{"formula": "gray selenium", "case": "-2% biaxial strain parallel to (0001)", "xc": "LDA", "remark": "doubtful: it relaxed to a cell whose proportions differ from the given one's by over 8%", "volume [Å3/atom]": 22, "measured": "unstrained Se (P3121): volume = 27.26 Å³/atom (diffraction)"}
{"formula": "AuRuHf2", "sg": "Fm-3m", "xc": "optB88-vdW", "volume [Å3/atom]": 18}
{"formula": "AlGa3NAs3", "sg": "Pm", "case": "+0.5% biaxial strain parallel to (001)", "xc": "optB86b-vdW", "volume [Å3/atom]": 20}
{"formula": "L12 AlPt3", "case": "-0.8% biaxial strain parallel to (110)", "xc": "HISS+SOC", "volume [Å3/atom]": 14}
{"formula": "V3Ti2C4", "sg": "C2/m", "case": "under 8 GPa", "xc": "r2SCAN", "volume [Å3/atom]": 10}
{"formula": "Au2InScO6", "sg": "P2/m", "xc": "r2SCAN", "volume [Å3/atom]": 13}
{"formula": "Al7P2As3Sb2", "sg": "R3m", "xc": "HSE06", "volume [Å3/atom]": 24}
{"formula": "titanium nitride", "sg": "P-62m", "xc": "SevenNet-0 (machine-learned potential)", "volume [Å3/atom]": 11, "measured": "TiN (Fm-3m): volume = 9.49 Å³/atom (diffraction)"}
{"formula": "Zn2PdLaCa", "sg": "Imm2", "xc": "PBEsol", "volume [Å3/atom]": 22}
{"formula": "VTi2Ge2Si4", "sg": "C222", "xc": "r2SCAN", "volume [Å3/atom]": 14}
{"formula": "Zr2N2Se", "sg": "P6_3/mmc", "case": "under 12 GPa", "xc": "HISS", "volume [Å3/atom]": 14}
{"formula": "Pb3Sn2S4Se", "sg": "R3m", "xc": "r2SCAN", "volume [Å3/atom]": 26}